Simulation summary

YSc3O6 in Ia-3 was studied in MPB, on r2SCAN with the gap of HSE06, where its shortest wavelength at which a waveguide's dispersion is anomalous equals 583 nm.
ilmenite-type magnesium metagermanate was studied in r2SCAN+U (remark: without LO-TO splitting), where its highest zone-center phonon equals 714 cm-1. When it is measured, the highest zone-centre phonon is 719 cm⁻¹ (powder, 293 K, Raman spectroscopy).
Within DFT-HSE06, AgZn2GaSe4 in I-42m is found to have a magnetic moment of 0.00 μB/atom.
LaInS3 in Pnma was studied in r2SCAN+rVV10, where its bulk modulus equals 84 GPa.
Within DFT-HSE06, K2CuNbSe4 in Fddd is found to have a computed band gap of 2.53 eV.
Within DFT-HSE06, Mg2GaPN4 in Pmn21 is found to have a lattice thermal conductivity along a at 300 K by the Boltzmann equation in HSE06 of 46.63 W/(m K), a lattice thermal conductivity along b at 300 K by the Boltzmann equation in HSE06 of 33.27 W/(m K), a lattice thermal conductivity along c at 300 K by the Boltzmann equation in HSE06 of 50.54 W/(m K), a free path beyond which half of the heat is carried at 300 K by the Boltzmann equation in HSE06 of 216.3 nm, a mean lattice thermal conductivity with one isotope of each element at 300 K by the Boltzmann equation in HSE06 of 44.92 W/(m K) and a share of the heat-carrying phonons' scattering that is by four-phonon collisions at 300 K by the Boltzmann equation in HSE06 of 1.9 %.
TmZnSn2 in P4/nmm was studied in DFT-r2SCAN, where its shear modulus equals 35 GPa and its Young's modulus equals 89 GPa.
TiNiIr2 in Cmmm was studied in DFT-r2SCAN, where its density equals 15.21 g/cm³, its energy above competing phases equals -3 meV/atom, its cohesive energy equals 6.57 eV/atom and its states at Fermi level equals 0.52 per eV per atom.
Within DFT-r2SCAN, the (10-11) surface of beta-Nb2N in P-31m is found to have a surface energy of 2.72 J/m2.
Within DFT-r2SCAN, a Ti2NbO(100) slab in Cmmm is found to have a surface energy of 2.11 J/m2.
Within DFT-r2SCAN, Th2SiS in I41/amd is found to have a computed band gap of 0.00 eV.
Sr6YRh(BO3)6 in R-3 was studied in DFT-HSE06, where its computed band gap equals 4.49 eV.